- AlF3 (R-3, No. 148): r2SCAN volume 11.5 Å^3/atom [experiment: AlF3 (R-3c): volume 10.90 Å³/atom (diffraction)]
- γ-Br3CsSn: r2SCAN+rVV10 volume 38.0 Å^3/atom
- BiNaS2Y2 (P-3m1, No. 164): r2SCAN volume 25.7 Å^3/atom
- Sc9V6C14 (C2/m): r2SCAN volume 11.4 Å^3/atom
- wolframite-type InVO4 (P2/c): r2SCAN volume 11.0 Å^3/atom [experiment: InVO4 (Cmcm): volume 13.53 Å³/atom (diffraction)]
- Cu2Se4SiZn (I-4, No. 82): HSE06 volume 21.5 Å^3/atom
- SrV4O9 (P4/n): r2SCAN+U volume 13.3 Å^3/atom [experiment: volume 13.19 Å³/atom (diffraction)]
- B6Mg2Ni (Pbam, No. 55): r2SCAN volume 8.9 Å^3/atom
- BaNb2O6 (Pmma, No. 51): HSE06 volume 14.0 Å^3/atom [experiment: BaNb2O6 (P21/c): volume 13.86 Å³/atom (diffraction)]
- RbThZrP3 (P21/m): HSEsol volume 25.5 Å^3/atom
- N3TaTi2 (P63/mmc, No. 194): r2SCAN volume 9.9 Å^3/atom
- O4Ti3 (C2/m, No. 12): r2SCAN+U volume 10.9 Å^3/atom
- HfOS (P4/nmm, No. 129): HSEsol volume 13.1 Å^3/atom
- N6TaW3 (Pmn21, No. 31): r2SCAN volume 10.5 Å^3/atom
- AlAsO4 (C2221, No. 20): r2SCAN volume 15.1 Å^3/atom [experiment: AlAsO4 (P3121): volume 13.68 Å³/atom (diffraction)]
- 2H-LiS2Ta: r2SCAN volume 15.8 Å^3/atom